Simulation summary

Q: What does HSE06 give for the Pb3S2Se(11-20) surface (space group P-3m1) (4.2 Å thick)?
A: The E_vac − E_VBM is 5.23 eV.

When Sb2Se3 (orthorhombic, Pbnm setting, Pnma) is measured, the ionisation energy is 5.13 eV ((100) face, XPS valence band edge and secondary electron cut-off).
Q: What does rev-vdW-DF2 give for a 2D form of Sb2Se3 (space group Pnma) (1-layer)?
A: The E_vac − E_VBM is 5.36 eV.

Q: What does SCAN give for the GaPO4(100) surface (space group I-4) (4.9 Å thick)?
A: The E_vac − E_VBM is 8.60 eV.

Task: estimate the LDA result for a 2D form of 3R-MoSSe (layer count 2) (remark: doubtful).
Answer: E_vac − E_VBM 4.68 eV

Task: estimate the PBE result for the YSc4N5(010) surface (space group Immm) (4.6 Å thick).
Answer: E_vac − E_VBM 3.19 eV

Q: What does PBE give for the ordered Si0.5Ge0.5(010) surface (space group Ama2) (H-passivated thin film, t = 5.5 Å)?
A: The E_vac − E_VBM is 5.23 eV.

Q: What does optB88-vdW give for a 2D form of HfSn2Se6 (space group C2/m) (layer count 2)?
A: The E_vac − E_VBM is 6.22 eV.

Task: estimate the r2SCAN result for the ordered Ga0.2Al0.8As(010) surface (space group Cm) (4.0 Å thick).
Answer: E_vac − E_VBM 5.85 eV

Experiment gives InAs (F-43m) an ionisation energy of 5.42 eV.
Task: estimate the r2SCAN result for the (001) surface of InAs (space group Pa-3) (7.4 Å film) (remark: doubtful: the cells may differ in a second way, such as a distortion that only some of them made, so their differences needn't come from the stated change).
Answer: E_vac − E_VBM 5.37 eV

Q: What does PBE0@PBE give for the (11-20) surface of Al2AsSb (space group P3m1) (8.4 Å film)?
A: The E_vac − E_VBM is 5.81 eV.

Task: estimate the PBE+D3(BJ) result for a sheet of Mo2SSe3 (space group P21/m) (1 layer) (remark: doubtful).
Answer: E_vac − E_VBM 5.26 eV

Task: estimate the RPBE result for the Ge2N2O(010) surface (space group Cmc21) (11.7 Å thick).
Answer: E_vac − E_VBM 6.41 eV

Task: estimate the LDA result for the InAlS3(11-20) surface (space group R3c) (6.4 Å thick).
Answer: E_vac − E_VBM 6.19 eV

Q: What does SCAN give for the Cd2HgSTe2(010) surface (space group Imm2) (4.5 Å thick)?
A: The E_vac − E_VBM is 5.37 eV.

Q: What does HSE06@PBE give for the SrI2(100) surface (space group Pnma) (6.3 Å thick)?
A: The E_vac − E_VBM is 7.04 eV.

Q: What does r²SCAN+D3(BJ) give for a 2D form of tetradymite (Bi2Te2S) (space group R-3m) (1-layer)?
A: The E_vac − E_VBM is 5.65 eV.

Task: estimate the rVV10 result for a 2D form of TiGaCl6 (space group R3) (layer count 2).
Answer: E_vac − E_VBM 5.68 eV

Q: What does PBEsol give for the (010) surface of AgGaSeTe (space group Cc) (8.6 Å film)?
A: The E_vac − E_VBM is 5.36 eV.

Task: estimate the PBEsol result for the (11-20) surface of Cd2SSe (space group P3m1) (4.2 Å film).
Answer: E_vac − E_VBM 6.02 eV

Task: estimate the PBEsol result for the (11-20) surface of Pb5S3Te2 (space group R-3m) (4.3 Å film).
Answer: E_vac − E_VBM 4.82 eV

In experiments on SiO2 (amorphous), the ionisation energy is 9.4 eV.
Task: estimate the HSE06@PBE result for the (001) surface of stishovite (SiO2) (space group P42/mnm) (5.4 Å film).
Answer: E_vac − E_VBM 9.27 eV

Task: estimate the PBEsol result for the (0001) surface of CaMg2Bi2 (space group P-3m1) (7.6 Å film).
Answer: E_vac − E_VBM 3.93 eV

Q: What does LDA give for the HgZn2Te3(11-20) surface (space group P3m1) (6.6 Å thick)?
A: The E_vac − E_VBM is 5.26 eV.

Task: estimate the LDA result for the Cd5HgS6(010) surface (space group Cm) (18.9 Å thick).
Answer: E_vac − E_VBM 5.89 eV